Simulation summary

MACE-MPA-0+D3(BJ) (machine-learned potential) run on wurtzite cadmium monoxide finished: volume = 16.6 Å³/atom [experiment: CdO (Fm-3m): volume = 12.95 Å³/atom (diffraction)]
DFT-r2SCAN run on Mn5Si3-type Y₅Si₃, -1.5% uniaxial strain along [0001] finished: volume = 24.5 Å³/atom
CHGNet 0.3.0 (machine-learned potential) run on Pb₂HfSnO₆ (#25), +3.6% biaxial strain in the (001) plane finished: volume = 15.1 Å³/atom
MACE-MPA-0+D3(BJ) (machine-learned potential) run on CdZn₅S₄Se₂ (#156), +1.6% uniaxial strain along [1-100] finished: volume = 21.6 Å³/atom
PET-OMAD-S (machine-learned potential) run on Ti₆AlSiC₄ (#187), +3% biaxial strain in the (0001) plane finished: volume = 12.6 Å³/atom
MACE-MPA-0 (machine-learned potential) run on YLuAsBi (#160) finished: volume = 27.2 Å³/atom
PBE+D3(BJ) run on Cd₂AsBr (#156) finished: volume = 30.9 Å³/atom
DFT-PBE run on Zr₂CrSi₆ (#21), -3.6% biaxial strain in the (100) plane finished: volume = 14.4 Å³/atom
PET-MAD-S 1.6 (machine-learned potential) run on hexagonal Laves phase ZrOs₂ finished: volume = 16.8 Å³/atom [experiment: volume = 16.57 Å³/atom (diffraction)]
MACE-MPA-0+D3(BJ) (machine-learned potential) run on TiYAl₂O₆ (#44) finished: volume = 9.7 Å³/atom
DFT-PBE run on BaSrHf₂O₆ (#65) finished: volume = 14.5 Å³/atom
MACE-MPA-0 (machine-learned potential) run on GaAlAs₂ (#156), P3m1 order with 33% unlike pairs finished: volume = 23.6 Å³/atom